First-principles data

Q: What does MS2 give for tetragonal intermetallic YHfPt2 (P4/mmm, no. 123)?
A: The density of states within about 0.2 eV of the Fermi energy is 0.725 states/eV per atom and the mean carrier speed at the Fermi energy is 4.660 10⁵ m/s.

Q: What does r2SCAN give for tetragonal ordered Hf0.5Zr0.25Ti0.25O2 (P-42m, no. 111) (under biaxial strain of -1% in the (001) plane)?
A: The elastic strain energy is 3.600 meV/atom and the mean in-plane stress (negative in compression) is -4.888 GPa.

Task: estimate the DD-r²SCANH result for rhombohedral yttrium orthoaluminate (R-3c, no. 167).
Answer: computed band gap 7.79 eV

Q: What does r2SCAN give for orthorhombic SrYAgSe3 (strontium yttrium silver selenide) (Cmcm, no. 63) (under biaxial strain of +0.5% in the (100) plane)?
A: The a-axis length is 4.172 Å, the b-axis lattice constant is 13.89 Å, the lattice parameter c is 10.76 Å, the mass density is 5.553 g/cm3, the avg. NN distance rNN is 2.745 Å and the shortest Y–X distance (X in the first shell) is 2.911 Å.

Q: What does PBEsol give for hexagonal diiron silicide (P-62m, no. 189)?
A: The reflectance (589 nm) is 58.03 %, the refractive index at 589 nm is 2.935 and the refractive index at 193 nm is 2.079.

Task: estimate the HSE06+D3 result for orthorhombic CH4N2Se (Pmc21, no. 26).
Answer: mass density 2.126 g/cm3, avg. NN distance rNN 1.160 Å, a-axis length 8.741 Å, b-axis lattice constant 5.699 Å, lattice parameter c 7.718 Å and average distance from the Se site to its first coordination shell 1.867 Å

Q: What does PBEsol give for Na2CuSnCl6 (R3)?
A: The mass density is 3.127 g/cm3, the avg. NN distance rNN is 2.536 Å, the a-axis length is 6.746 Å, the lattice parameter c is 17.82 Å and the average Cu-site bond length (6 nearest neighbors) is 2.450 Å.

Q: What does r2SCAN give for rhombohedral HfNb3C3Si (R3m, no. 160)?
A: The computed band gap is 0.00 eV.

Task: estimate the rev-vdW-DF2 result for trigonal Mo3Se2Te4 (P3m1, no. 156).
Answer: computed smallest valence-to-conduction band gap at the same k-point 0.439 eV

Q: What does PBEsol+DMFT give for hexagonal intermetallic Hf3Pd2Sn3 (P-62m, no. 189)?
A: The maximum long-time d-shell magnetic moment in the paramagnetic phase is 0.000 Bohr magnetons, the largest instantaneous d-electron local moment is 0.787 Bohr magnetons and the quasiparticle mass renormalisation is 1.006.

Task: estimate the LDA result for HfPdNiAl (P63mc).
Answer: V/N 14.9 Å^3/atom

Q: What does LDA give for trigonal Cs2YScSe4 (cesium yttrium scandium selenide) (P-3m1, no. 164) (remark: doubtful: it includes the strain energy of another functional's geometry)?
A: The heat of formation is -1.70 eV per atom.

Q: What does AM05+SOC give for trigonal ordered Sn0.375Ge0.25Si0.375 (P3m1, no. 156) (at 1 gigapascals)?
A: The computed band gap is 0.00 eV.

Task: estimate the PBEsol result for hexagonal MnCoGe (manganese cobalt germanide) (P63/mmc, no. 194).
Answer: net magnetic moment μ 0.95 μ_B/atom
In the lab, MnCoGe (P63/mmc) shows a saturation moment per atom of 0.92 μB (Ni2In type).

Task: estimate the HSE06 result for tetragonal Cd2SiTe4 (I-42m, no. 121).
Answer: V/N 35.0 Å^3/atom

Task: estimate the PET-OMat-S (machine-learned potential) result for PdPt3Si4 (Cc).
Answer: bulk modulus K 167 GPa

Task: estimate the SevenNet-l3i5 (machine-learned potential) result for tetragonal Mn2RuInN (manganese ruthenium indium nitride) (P4/mmm, no. 123).
Answer: bulk modulus K 260 GPa

Task: estimate the HSE06 result for orthorhombic ordered Si0.5Ge0.4Sn0.1 (Imm2, no. 44) (+1.2% uniaxial deformation along [001]).
Answer: V/N 22.5 Å^3/atom

Task: estimate the HLE16 result for tetragonal Zr3Pd4Sb4 (zirconium palladium antimonide) (I-42m, no. 121) (remark: doubtful).
Answer: orientationally averaged effective hole mass (harmonic average) 0.808 m_e

Task: estimate the OFR2 result for tetragonal Cs2FeH4 (cesium iron hydride) (I4/mmm, no. 139) (remark: doubtful: it includes the strain energy of another functional's geometry).
Answer: heat of formation 0.04 eV per atom

Q: What does HISS give for orthorhombic ordered MgSe0.125Te0.875 (Pmm2, no. 25)?
A: The computed smallest valence-to-conduction band gap at the same k-point is 3.423 eV and the orientationally averaged effective hole mass (harmonic average) is 0.458 m_e.

Task: estimate the rVV10 result for triclinic C7H3ClN2O2 (P-1, no. 2) (at 4.5 gigapascals) (remark: doubtful: the cell isn't fully relaxed).
Answer: CBM effective mass 5.74 m_e

Task: estimate the HSE12 result for monoclinic Pb3Sn2HgSe6 (lead tin mercury selenide) (C2/m, no. 12) (remark: doubtful).
Answer: computed band gap 0.69 eV

Task: estimate the rMS-RPBEl result for triclinic Ir2RhTe8 (iridium rhodium telluride) (P-1, no. 2).
Answer: computed band gap 0.00 eV

Q: What does PBEsol+DMFT give for orthorhombic Mg2VPN4 (Fmm2, no. 42)?
A: The maximum long-time d-shell magnetic moment in the paramagnetic phase is 1.899 Bohr magnetons and the largest instantaneous d-electron local moment is 2.195 Bohr magnetons.

Task: estimate the HSE06 result for WZ gallium arsenide (applied [0001]–[1-100] shear of +5.4%).
Answer: computed band gap 1.20 eV
In the lab, unstrained GaAs (F-43m) shows a band gap of 1.42 eV (300 K).

Q: What does r2SCAN give for trigonal Ba2PbS3 (barium lead sulfide) (P-3m1, no. 164) (in the unit cell of Ba2CaS3)?
A: The c33 is 83.84 GPa, the c44 is 43.20 GPa, the polycrystalline Poisson's ratio ν (Hill average) is 0.293, the longitudinal sound velocity vl (polycrystalline) is 4.205 km/s, the S-wave velocity of the polycrystalline material is 2.274 km/s and the Debye temperature from elastic constants is 244.2 K.

Q: What does r2SCAN give for GeSe (P63/mmc) (-1.2% biaxial strain in the (10-10) plane)?
A: The V/N is 22.3 Å^3/atom.
When unstrained GeSe (Pnma) is measured, the volume is 22.91 Å³/atom (diffraction).

Task: estimate the HISS+SOC result for monoclinic ordered MgHf0.5Zr0.5N2 (P2/m, no. 10).
Answer: computed band gap 2.64 eV

Task: estimate the PET-MAD-S 1.6 (machine-learned potential) result for Cs2RbScF6 (Fm-3m).
Answer: V/N 20.4 Å^3/atom

Task: estimate the PBEsol result for ScAuAg (I4mm).
Answer: c13 86.30 GPa, c33 217.5 GPa, c44 59.64 GPa and polycrystalline Poisson's ratio ν (Hill average) 0.325

Task: estimate the r2SCAN result for orthorhombic RuPd4IrSi3 (ruthenium palladium iridium silicide) (Amm2, no. 38).
Answer: wavenumber of the lowest-lying optical phonon at the Brillouin zone centre (negative if imaginary) 65.85 cm-1